Simulation summary

We ran DFT-r2SCAN on LiGa₃ (Pm3̄m) and found that its electronic density of states near the Fermi level (within about 0.2 eV) is 0.312 states/eV per atom.

We ran rev-vdW-DF2 on GaBNP (P3m1) (at 1 GPa) and found that its electronic density of states near the Fermi level (within about 0.2 eV) is 0.151 states/eV per atom and its average v_F is 12.01 10⁵ m/s.

When PdAgCuIn (P3m1) is calculated with DFT-PBEsol (remark: without LO-TO splitting), the highest optical phonon frequency at Γ is 218 cm^-1.

We ran DFT-PBEsol on ZrGe₂SiO₈ (Cmmm) and found that its lowest zone-centre optic mode frequency (negative when imaginary) is -66.99 cm^-1, its mean high-frequency relative permittivity is 4.535 and its n_∞ (orientational average) is 2.130.

We ran DFT-PBEsol on InZnSiN₃ (Cc) (+2.4% biaxial strain parallel to (001)) and found that its volume is 12.2 Å^3/atom.

When Cs₂SiF₆ (cesium hexafluorosilicate) (Fm3̄m) is calculated with MS2, the formation energy per atom is -3.07 eV per atom. Measurements on Cs2SiF6 (Fm-3m) find a formation enthalpy of -2801 kJ/mol (298 K).

When W₂MoO₉ (Cmmm) (+1.6% biaxial strain parallel to (001)) is calculated with PW91, the volume is 15.8 Å^3/atom.

We ran PET-OMAD-S (machine-learned potential) on chalcopyrite NaPN₂ (-2.4% biaxial strain parallel to (001)) and found that its E_strained − E_unstrained is 8.293 meV/atom and its direction-averaged in-plane stress σ_ip (positive for tension) is -5.043 GPa.

We ran SevenNet-l3i5 (machine-learned potential) on BeCo2O3 (Imm2) (-3% biaxial strain in the (001) plane) and found that its E_strained − E_unstrained is 5.503 meV/atom and its direction-averaged in-plane stress σ_ip (positive for tension) is -2.921 GPa.

We ran rigid-ion Morse (force field) on ilmenite-type magnesium metasilicate and found that its volume is 9.3 Å^3/atom. When it is measured, the volume is 8.75 Å³/atom (diffraction).

We ran DFT-r2SCAN on AlB2-type holmium diboride (+2% biaxial strain parallel to (0001)) and found that its volume is 12.2 Å^3/atom. Measurements on unstrained HoB2 (P6/mmm) find a volume of 11.85 Å³/atom (diffraction).

We ran DFT-PBEsol on InGa₂P₃ (P3m1) (-3% [0001] uniaxial strain, lateral dimensions fixed) and found that its mean NN distance is 2.350 Å, its shortest center-to-vertex distance in the In coordination polyhedron is 2.459 Å and its distance from indium to the furthest atom in its first coordination sphere is 2.494 Å.

When Li₃LaBi₂ (P3̄m1) (-1% biaxial strain parallel to (0001)) is calculated with DFT-PBEsol, the unit-cell parameter a is 4.640 Å, the lattice constant c is 7.497 Å, the ρ_calc is 6.863 g/cm³, the mean NN distance is 2.885 Å, the shortest center-to-vertex distance in the La coordination polyhedron is 3.295 Å and the distance from lanthanum to the furthest atom in its first coordination sphere is 3.783 Å. In the lab, unstrained Li3LaBi2 (P-3m1) shows a = 4.701, c = 7.543 Å (200 K, diffraction).

When AgInSeTe (I2₁2₁2₁) (-0.8% biaxial strain parallel to (001)) is calculated with PET-OMAD-S (machine-learned potential), the volume is 30.0 Å^3/atom.

When YSc₂Al₃N₆ (C2/m) (biaxially strained by +2% in the (001) plane, cell otherwise fixed) is calculated with DFT-PBEsol, the electron effective mass m* is 0.37 m0.

We ran mBJ on NaCrO₂ (sodium chromite) (C2/m) (+1.5% biaxial strain parallel to (001)) (remark: doubtful) and found that its electron effective mass m* is 1.90 m0.